Formula & Space group & System & Method & Remark & Result & observed \\
\hline
orthorhombic WTiO$_5$ & Pmm2 & - & SevenNet-0 (machine-learned potential) & - & lowest optical-branch frequency at the BZ center (negative for an imaginary mode) 30.15 1/cm & - \\
InGaS2 & P-6m2 & -1% biaxial strain in the (0001) plane & PBE+D3(BJ) & - & lattice strain perpendicular to the (0001) planes 0.587 % & - \\
ordered GaTe$_{0.25}$Se$_{0.25}$S$_{0.5}$ & - & freestanding sheet & HSE06@PBE & - & theoretical direct gap E$_g$,dir 2.148 eV & - \\
orthorhombic GeWO$_5$ & Amm2 & - & MACE-MPA-0 (machine-learned potential) & without LO-TO splitting & maximum zone-center phonon frequency (no LO-TO splitting) 819 1/cm & - \\
Sn4S7Se & Pm & +3% uniaxial strain along [100], other dimensions held & PBE+D3(BJ) & - & electron effective mass 0.37 m₀ & - \\
DyTaO4 & P2/c & +2% biaxial strain in the (010) plane & PBEsol & - & highest spin moment of any atom 4.842 μ_B; strain energy per atom 9.449 meV per atom; average of the two in-plane principal stresses (tension taken as positive) 6.259 GPa & - \\
Cs2NaFeF6 & Fm-3m & - & PBE+U & - & lowest optical-branch frequency at the BZ center (negative for an imaginary mode) 79.04 1/cm & - \\
LiCu6Cd & P4/mmm & - & AM05 & doubtful: it relaxed to a cell whose proportions differ from the given one's by over 8% & DOS within ~0.2 eV of E$_F$ 0.277 states/eV per atom & - \\
trigonal AlBNP & P3m1 & ε$_{biax}$ = +2% in the (0001) plane, all other strains zero & PBE & without LO-TO splitting & maximum zone-center phonon frequency (no LO-TO splitting) 808 1/cm & - \\
trigonal AlInNSb & P3m1 & uniaxial [0001] strain of +2%, laterally clamped & PET-OMat-S (machine-learned potential) & - & strain energy per atom 3.509 meV per atom; axial stress under uniaxial loading (tensile positive) 2.413 GPa & - \\
Hf3Zr2N5 & C2/m & -1% uniaxial strain along [100] & r2SCAN & - & maximum distance from N to its first-shell neighbors 2.350 Å; average transverse strain 0.299 % & - \\
monoclinic GeSSe & P2$_1$/m & - & PBE+D3(BJ) & - & ΔH$_f$ -0.24 eV/atom & - \\
delafossite LaCuO$_2$ & - & - & optB88-vdW & - & V/N 18.5 Å³ per atom & volume = 18.10 Å³/atom (diffraction) \\
hexagonal hafnium disulfide & P6$_3$mc & - & PBE+D3(BJ) & doubtful & length of lattice vector c 11.66 Å & - \\
orthorhombic Pb$_2$Y & Cmce & - & PBEsol & - & ΔH$_f$ -0.35 eV/atom & Pb2Y (phase not stated): formation enthalpy = -0.3859 eV/atom (direct isoperibol calorimetry) \\
half-Heusler LuNiBi & F-43m & - & r2SCAN & - & lowest optical-branch frequency at the BZ center (negative for an imaginary mode) 132.2 1/cm & - \\